With PBE, we obtain for Cd_Cu in Mg2AgCuSb2 (space group R3m, no. 160) (1 out of 4) a length of lattice vector a of 4.599 Å, a lattice parameter c of 22.48 Å, an avg. dopant–NN distance (8 neighbors) of 2.940 Å and a relative change in mean atomic volume of 3.998 %.
Calculations on Ga_Zn (site 3 of 3) in LaYPd5Zn5 (space group P3m1, no. 156) (1 out of 15) with PBEsol yield a length of lattice vector a of 5.306 Å, a lattice parameter c of 8.553 Å, an avg. dopant–NN distance (6 neighbors) of 2.657 Å and a relative change in mean atomic volume of 0.258 %.
With r²SCAN+D3(BJ), we obtain for W2Mo2Se3Te5 (space group Pm, no. 6) a length of lattice vector a of 6.138 Å, a lattice parameter b of 3.416 Å and a lattice parameter c of 13.76 Å.
Calculations on Y_Hf in HfTiSi4 (space group P-1, no. 2) (1 out of 6) with PBE yield a length of lattice vector a of 3.638 Å, a lattice parameter b of 7.247 Å, a lattice parameter c of 7.364 Å, an avg. dopant–NN distance (10 neighbors) of 2.817 Å and a relative change in mean atomic volume of 1.688 %.
Calculations on Ge_Si (12-fold site) in C49 titanium disilicide (space group Cmcm, no. 63) (x_Ge = 12.5%) with PBEsol yield a length of lattice vector a of 3.530 Å, a lattice parameter b of 13.47 Å, a lattice parameter c of 3.569 Å, an avg. dopant–NN distance (12 neighbors) of 2.776 Å and a relative change in mean atomic volume of 1.559 %.
Calculations on I_Se (site 1 of 3) in Mo2SSe3 (space group P-6m2, no. 187) (x_I = 5.56%) with PBE+D3(BJ) yield a length of lattice vector a of 3.248 Å, a lattice parameter c of 25.32 Å, an avg. dopant–NN distance (3 neighbors) of 2.754 Å and a relative change in mean atomic volume of 0.969 %.
With PBE, we obtain for Cd2SSe (space group Cm, no. 8) a length of lattice vector a of 7.425 Å, a lattice parameter b of 4.287 Å, a lattice parameter c of 7.437 Å, a density ρ of 4.996 g/cm³, an average distance from each atom to its closest neighbor of 2.598 Å and an average distance between Cd and its 4 nearest neighbours of 2.628 Å.
Calculations on HfZrS3Se (space group P3m1, no. 156) with PBE+D3(BJ) yield a length of lattice vector a of 3.644 Å and a lattice parameter c of 23.28 Å.
With PBEsol, we obtain for YLaSi2O7 (space group C2, no. 5) a length of lattice vector a of 7.069 Å, a lattice parameter b of 9.132 Å, a lattice parameter c of 4.730 Å, a density ρ of 4.386 g/cm³, an average distance from each atom to its closest neighbor of 1.756 Å and a lattice angle β of the conventional cell of 100.9 °.
With PBE, we obtain for VMoAs2 (space group P-3m1, no. 164) a length of lattice vector a of 3.300 Å, a lattice parameter c of 6.685 Å, a density ρ of 7.814 g/cm³, an average distance from each atom to its closest neighbor of 2.517 Å and a minimum interatomic distance of 2.499 Å.
With PBE, we obtain for In_Ge (next to 2 S and 4 Se) in a sheet of GeSSe (1 out of 16) a length of lattice vector a of 3.528 Å, a lattice parameter b of 6.172 Å, a thickness excluding van der Waals radii of 3.217 Å, an avg. dopant–NN distance (6 neighbors) of 2.681 Å and a relative change in area per atom of 0.543 %.
Calculations on As_P in In2PSb (space group R3m, no. 160) (1 out of 7) with PBE yield a length of lattice vector a of 4.462 Å, a lattice parameter c of 21.96 Å, an avg. dopant–NN distance (4 neighbors) of 2.732 Å and a relative change in mean atomic volume of 0.754 %.
Calculations on As_S in 2H-tungsten disulphide (1 out of 16) with rev-vdW-DF2 yield a length of lattice vector a of 3.189 Å, a lattice parameter c of 12.25 Å, an avg. dopant–NN distance (3 neighbors) of 2.543 Å and a relative change in mean atomic volume of 0.036 %.
Calculations on Cl_Se in HfSnS3Se (space group P3m1, no. 156) (1 out of 4) with PBE+D3(BJ) yield a length of lattice vector a of 3.642 Å, a lattice parameter c of 11.71 Å, an avg. dopant–NN distance (3 neighbors) of 2.648 Å and a relative change in mean atomic volume of -1.027 %.
With r²SCAN, we obtain for Y substituting for Ba (next to 6 Al, 7 Ba, 2 Bi and 1 In) in Ba10InAl10Bi (space group Pmm2) (5% Y) a length of lattice vector a of 6.076 Å, a lattice parameter b of 11.25 Å, a lattice parameter c of 10.48 Å, an avg. dopant–NN distance (16 neighbors) of 3.954 Å and a relative change in mean atomic volume of -0.936 %.
With PBEsol, we obtain for Sr4PtO6 (space group R-3c, no. 167) a length of lattice vector a of 9.696 Å and a lattice parameter c of 11.86 Å. Measurements on it find a = 9.748, c = 11.879 Å (K4CdCl6 type).
Calculations on Sb_Si (site 1 of 4) in TiTaSi4 (space group C2, no. 5) (1 out of 20) with r²SCAN yield a length of lattice vector a of 3.564 Å, a lattice parameter b of 14.01 Å, a lattice parameter c of 3.582 Å, an avg. dopant–NN distance (8 neighbors) of 2.778 Å and a relative change in mean atomic volume of 3.013 %.
With r²SCAN, we obtain for CaBi2Pb (space group P4/mmm, no. 123) a length of lattice vector a of 5.149 Å and a lattice parameter c of 4.632 Å.
With PBEsol, we obtain for C_N in Ga2NP (space group R3m, no. 160) (1 out of 7) a length of lattice vector a of 3.481 Å, a lattice parameter c of 17.70 Å, an avg. dopant–NN distance (4 neighbors) of 2.025 Å and a relative change in mean atomic volume of -0.438 %.
Calculations on Ti substituting for Sc (site 1 of 3) in YSc3O6 (space group R3) (1 in 12) with PBEsol yield a length of lattice vector a of 5.458 Å, a lattice parameter c of 14.45 Å, an avg. dopant–NN distance (6 neighbors) of 2.055 Å and a relative change in mean atomic volume of -0.802 %.
With PBE+D3(BJ), we obtain for As_Se (site 5 of 7) in Sn4SSe7 (space group P3m1, no. 156) (1 out of 21) a length of lattice vector a of 3.848 Å, a lattice parameter c of 23.07 Å, an avg. dopant–NN distance (3 neighbors) of 2.710 Å and a relative change in mean atomic volume of -1.998 %.
With PBE, we obtain for thortveitite-type lutetium pyrosilicate a length of lattice vector a of 6.764 Å, a lattice parameter b of 8.869 Å, a lattice parameter c of 4.761 Å, a density ρ of 6.166 g/cm³, an average distance from each atom to its closest neighbor of 1.744 Å and a lattice angle β of the conventional cell of 102.3 °. Measurements on Lu2Si2O7 (C2/m) find a = 6.762, b = 8.835, c = 4.711 Å (293 K, X-ray diffraction, on the paper's own axes) and a density of 6.23 g/cm³ (thortveitite type, monoclinic).
Calculations on Ni2SbPS6 (space group P31m, no. 157) with rev-vdW-DF2 yield a length of lattice vector a of 5.935 Å and a lattice parameter c of 6.230 Å.
With r²SCAN, we obtain for SnSi4C5 (space group I-4m2, no. 119) a length of lattice vector a of 3.169 Å, a lattice parameter c of 22.58 Å, a density ρ of 4.263 g/cm³, an average distance from each atom to its closest neighbor of 1.923 Å and an average distance between Si and its 4 nearest neighbours of 1.906 Å.
Calculations on TiCoGe (space group P31m, no. 157) with PBE yield a length of lattice vector a of 6.179 Å, a lattice parameter c of 3.750 Å, a density ρ of 7.208 g/cm³, an average distance from each atom to its closest neighbor of 2.469 Å and an average distance between Ge and its 9 nearest neighbours of 2.526 Å.
With PBEsol, we obtain for NaLi5P2 (space group P3m1, no. 156) a length of lattice vector a of 4.301 Å, a lattice parameter c of 8.029 Å, a density ρ of 1.544 g/cm³, an average distance from each atom to its closest neighbor of 2.528 Å and a minimum interatomic distance of 2.484 Å.
Calculations on Sr2HfZrO6 (space group I4/m) with PBE yield a length of lattice vector a of 5.799 Å, a lattice parameter c of 8.373 Å, a density ρ of 6.380 g/cm³, an average distance from each atom to its closest neighbor of 2.200 Å and a minimum interatomic distance of 2.088 Å.
With PBEsol, we obtain for C_N (next to 4 Ga) in InGa2N3 (space group P63mc, no. 186) (x_C = 16.7%) a length of lattice vector a of 3.292 Å, a lattice parameter c of 16.48 Å, an avg. dopant–NN distance (4 neighbors) of 2.029 Å and a relative change in mean atomic volume of 1.537 %.
With PBEsol, we obtain for C_N in Ti2NBr (space group P-6m2, no. 187) (biaxially strained by -1% in the ordered crystal's own (0001) plane, 1 out of 9) a length of lattice vector a of 3.035 Å, a lattice parameter c of 6.499 Å, an avg. dopant–NN distance (6 neighbors) of 2.175 Å and a relative change in mean atomic volume of 0.123 %.
Calculations on CdHgTe2 (space group P3m1, no. 156) with PBEsol yield a length of lattice vector a of 4.597 Å, a lattice parameter c of 7.536 Å, a density ρ of 6.841 g/cm³, an average distance from each atom to its closest neighbor of 2.817 Å and an average distance between Te and its 4 nearest neighbours of 2.819 Å.
Calculations on V2TaMoSi4 (space group Pmm2) with PBEsol yield a length of lattice vector a of 3.040 Å, a lattice parameter b of 7.771 Å and a lattice parameter c of 4.726 Å.
Calculations on Si_As in In3NAsSb (space group P3m1, no. 156) (1 out of 4) with PBE yield a length of lattice vector a of 4.142 Å, a lattice parameter c of 10.69 Å, an avg. dopant–NN distance (4 neighbors) of 2.548 Å and a relative change in mean atomic volume of -1.064 %.